Computed values

Within MACE-MPA-0 (machine-learned potential), tetragonal MnCuSr2O3Se in P4/nmm is found to have a bulk elastic modulus of 64 GPa.
tetragonal AlNi6Mn in P4/mmm was studied in SevenNet-l3i5 (machine-learned potential), where its ΔHf equals -0.28 eV/atom.
Within DFT (PBEsol), rhombohedral Ac2SeH4 in R-3m is found to have a directional harmonic mean hole mass ⟨1/mh*⟩⁻¹ of 0.359 mₑ, a modulus of rigidity (Hill average) of 38.77 GPa, a Young's modulus (Voigt–Reuss–Hill average) of 97.53 GPa, a C11 of 137.7 GPa and a C12 of 43.45 GPa.
Within DFT (PBEsol), CaTeSe2 in P4mm (on the lattice of BaTeSe2) (remark: doubtful: the k-mesh, or the interpolation on it, may be too coarse) is found to have a near-Fermi-level density of states (DOS, window half-width ≈ 0.2 eV) of 0.013 states/eV per atom.
trigonal Hf4Sb2AsP in P-3m1 was studied in hybrid DFT (HSE06), where its ΔHf equals -1.03 eV/atom.
Na3PuO4 in Fmmm was studied in DFT (r2SCAN), where its highest spin magnetic moment among all atomic sites equals 3.432 Bohr magnetons.
tetragonal MnPb4Se2Te3 in I4mm ((001) biaxial strain, ε = +1.2%) was studied in DFT (r2SCAN) (remark: not the ground state), where its highest spin magnetic moment among all atomic sites equals 4.591 Bohr magnetons, its strain energy equals 3.131 meV/atom and its mean biaxial stress (tension positive) equals 1.302 GPa.
rhombohedral AlBiCl6 in R-3 was studied in vdW-DF-cx, where its C33 equals 63.22 GPa, its C44 equals 28.77 GPa, its νH equals 0.263, its longitudinal wave speed cL in a polycrystal equals 4.087 km/s, its transverse elastic wave velocity in the polycrystal equals 2.318 km/s and its Debye characteristic temperature from elastic data equals 266.3 K.
C2I4O2Pt2 in C2/c (at 1 GPa) was studied in rev-vdW-DF2, where its V/N equals 26.6 Å3/atom.
Within DFT (r2SCAN), chalcopyrite MgSiAs2 in I-42d is found to have an optical transition energy (median) of 4.536 eV.
Within PBEsol+DMFT, trigonal Al2Ir3Mn in P-3m1 (P = 15 GPa) is found to have a long-time d-shell moment in the paramagnet (maximum over sites) of 3.564 Bohr magnetons and a largest instantaneous d-shell magnetic moment of 3.725 Bohr magnetons.
Within DFT (r2SCAN), monoclinic FeZnLiO3 in C2 is found to have a ρ of 5.318 g/cc, a mean distance to the closest neighbouring atom of 2.042 angstrom, a cell length a of 5.054 angstrom, a unit-cell parameter b of 9.028 angstrom, a c-axis length of 2.985 angstrom and a cell angle beta (conventional cell) of 126.1 deg.
Mn2AlInN in P4/mmm was studied in SCAN, where its near-Fermi-level density of states (DOS, window half-width ≈ 0.2 eV) equals 0.431 states/eV per atom, its spin polarization near the Fermi level equals -48.78 % and its highest spin magnetic moment among all atomic sites equals 3.693 Bohr magnetons.
Within PET-OMat-S (machine-learned potential), orthorhombic Ni4YLaSi4 in Cmmm is found to have a modulus of rigidity (Hill average) of 64.44 GPa, a Young's modulus (Voigt–Reuss–Hill average) of 165.2 GPa, a νH of 0.282, a longitudinal wave speed cL in a polycrystal of 5.896 km/s, a transverse elastic wave velocity in the polycrystal of 3.250 km/s and a Debye characteristic temperature from elastic data of 431.1 K.
Within PBEsol+D3(BJ), tetragonal AgZn2Au in P4/mmm is found to have a V/N of 14.7 Å3/atom. Experiment gives AgZn2Au (Fm-3m) a volume of 15.60 Å³/atom (diffraction).
Within HISS, Fe4Sb5O13 in P-1 (remark: not the ground state) is found to have a calculated band-gap energy of 2.87 eV.